Simulation summary

Formula, Symmetry, Method, Volume [Å3/atom], expt.
YScFe2Si2, P4/nmm, r2SCAN, 17, -
Sn4As2Se, P-1, r2SCAN+rVV10, 25, -
Lu13Co18H24, P4/mmm, r2SCAN, 11, -
Ti2VAl, Fm-3m, r2SCAN, 16, -
Ti8Tc3Ni5, Pm-3m, r2SCAN, 14, -
VCrCo2Si2, P21/m, r2SCAN, 12, -
Rb7Mn2I11, P1, r2SCAN+U+rVV10, 44, -
HfV4O6, C2/m, r2SCAN+U, 11, -
NaSrSnRuO6, P21, HSE06, 12, -
NiInGe, I41/acd, r2SCAN, 17, -
BeGeW2Te6, P312, r2SCAN+rVV10, 27, -
Ca2LuY2Co5C5, P-4m2, r2SCAN, 15, -
YInTiO5, Pnma, r2SCAN, 12, -
LaTbMgAl, F-43m, r2SCAN, 27, -
IrSi, P213, r2SCAN, 13, IrSi (Pnma): volume = 13.99 Å³/atom (diffraction)
Zr4TaB2, I4/mcm, r2SCAN, 18, -